Simulation summary

## Ge2ScGaSe5 (space group P3m1)
rev-vdW-DF2 results
ρ: 5.307 g cm⁻³
avg. NN distance r_NN: 2.676 angstrom
lattice parameter along the a axis: 3.876 angstrom
c: 15.75 angstrom
avg. 1NN shell distance (Se site): 2.736 angstrom

## Co (space group Fm-3m)
RPBE results
cell volume per atom: 11.2 Å³/atom
measured: volume = 11.17 Å³/atom (diffraction)